Tm(SO4)(OH) (P21/c): theory against experiment

Volume: expt.: 10.72 Å³/atom (100 K, diffraction) | calculated: r2SCAN 10.65 Å³/atom